Calculated properties

[r2SCAN] CdZn₃Ni₈O₁₆ (No. 115): largest local spin magnetic moment μ_spin = 1.130 Bohr magnetons
[mBJ] ScBN2 (C2/m) (remark: doubtful): electron effective mass = 0.91 m₀
[SevenNet-l3i5 (machine-learned potential)] WMoN (No. 160), at a pressure of 6 GPa: V/N = 12.0 A^3/atom
[LDA] HfSSe (No. 156): incompressibility = 46 GPa
[revPBE] FeCoNi₂ (No. 47), -2% equibiaxial strain in (001): N(E) within ~0.2 eV of EF = 0.804 states/eV per atom, ⟨vF⟩ = 2.935 10⁵ m/s, spin polarization near the Fermi level = -63.62 %, largest local spin magnetic moment μ_spin = 2.635 Bohr magnetons
[PBEsol] wurtzite MgTe (No. 186): V/N = 33.4 A^3/atom; vs expt.: volume = 33.00 Å³/atom (diffraction)
[LDA] SnSi4C5 (R3m), +3% biaxial strain in the (0001) plane, other dimensions held: electron effective mass = 0.35 m₀
[PBE+SOC] ZnSnS₂, nanosheet (remark: doubtful: it includes the strain energy of another functional's geometry): E_f = -0.46 eV/atom
[PBE] Hf₄CAs₄ (No. 139) (remark: doubtful): N(E) within ~0.2 eV of EF = 0.177 states/eV per atom
[MACE-MPA-0 (machine-learned potential)] MnSe (No. 194), +3.6% equibiaxial strain in (11-20) (remark: not the ground state): V/N = 20.9 A^3/atom; vs expt.: unstrained MnSe (P63mc): volume = 24.70 Å³/atom (diffraction)
[PBEsol] Sr₂RuTiO₆ (No. 123), +1.6% equibiaxial strain in (001) (remark: doubtful): largest local spin magnetic moment μ_spin = 0.339 Bohr magnetons
[PBEsol] Hf₂CoNiSi₂ (No. 160), uniaxially strained by +1% along [0001], zero transverse strain: magnetization M = 0.11 μB/atom
[PBE] CuAlTi₂O₆ (No. 146), uniaxially strained by -2% along [1-100]: lattice parameter c = 13.69 Å, crystal density = 4.694 g/cm^3, average nearest-neighbor distance = 1.900 Å, minimum first-shell distance around Al = 1.897 Å, maximum distance from Al to its first-shell neighbors = 2.007 Å, average transverse strain = 0.687 %
[PBEsol] AgCoO₂ (No. 166) (remark: without LO-TO splitting): highest-frequency Γ mode without LO–TO splitting = 625 1/cm
[PBE] FeNi₂Sn₇ (No. 42): V/N = 20.6 A^3/atom
[LDA] PbSi2 (C2/m): Fermi-level density of states = 0.086 states/eV per atom
[r2SCAN] LaCu2InO4 (C2/m): wavenumber of the lowest-lying optical phonon at the Brillouin zone centre (negative if imaginary) = 70.52 1/cm
[LDA] In₂SeS, nanosheet: electron affinity χ = 3.97 eV
[PBEsol] Mg3Zn5O8 (P3m1), +1.5% shear strain between [11-20] and [0001]: electron effective mass = 0.23 m₀
[PBEsol] NaLiW₂O₄ (No. 12): V/N = 10.0 A^3/atom
[SevenNet-0 (machine-learned potential)] skutterudite IrSb₃, uniaxially strained by -2.4% along [111], zero transverse strain (remark: without LO-TO splitting): highest-frequency Γ mode without LO–TO splitting = 185 1/cm
[LDA (VWN)] HfZr2TaMo2 (Imm2): N(E) within ~0.2 eV of EF = 1.056 states/eV per atom
[SevenNet-l3i5 (machine-learned potential)] Ga₆AlN₇ (No. 12), (100) in-plane biaxial strain of +1%, no out-of-plane cell relaxation: strain energy = 2.853 meV atom⁻¹, mean biaxial stress (tension positive) = 4.657 GPa
[PET-OMAD-S (machine-learned potential)] CdPt₂ (No. 227): V/N = 17.2 A^3/atom
[LDA] hexagonal close-packed Rh, at a pressure of 6 GPa (remark: without LO-TO splitting): highest-frequency Γ mode without LO–TO splitting = 271 1/cm
[r2SCAN] Ge7Si (P3m1), -1% biaxial strain in the (0001) plane: calculated band gap Eg = 0.28 eV
[PET-OMat-S+D3(BJ) (machine-learned potential)] Sn4GeS5Se5 (P3m1): elastic stiffness coefficient c44 = 8.18 GPa, Poisson's ratio (Voigt–Reuss–Hill average) = 0.286
[r²SCAN+rVV10] ZrWS₄ (No. 10), at a pressure of 1 GPa: N(E) within ~0.2 eV of EF = 0.514 states/eV per atom
[r2SCAN] KNbO3 (P4mm), -2.25% uniaxial strain along [110] (remark: without LO-TO splitting): highest-frequency Γ mode without LO–TO splitting = 643 1/cm; vs expt.: unstrained KNbO3 (orthorhombic perovskite, Amm2): highest zone-centre phonon = 600 cm⁻¹ (ceramic, 300 K, Raman)
[SCAN] TiGe₃O₈ (No. 47): calculated band gap Eg = 1.61 eV
[PBE+U] Eu3Ru3GaAl8 (P4/mmm): magnetization M = 0.47 μB/atom
[PET-OMat-S (machine-learned potential)] Mg₂HfSiO₆ (No. 146), uniaxially strained by -1.2% along [0001]: V/N = 10.2 A^3/atom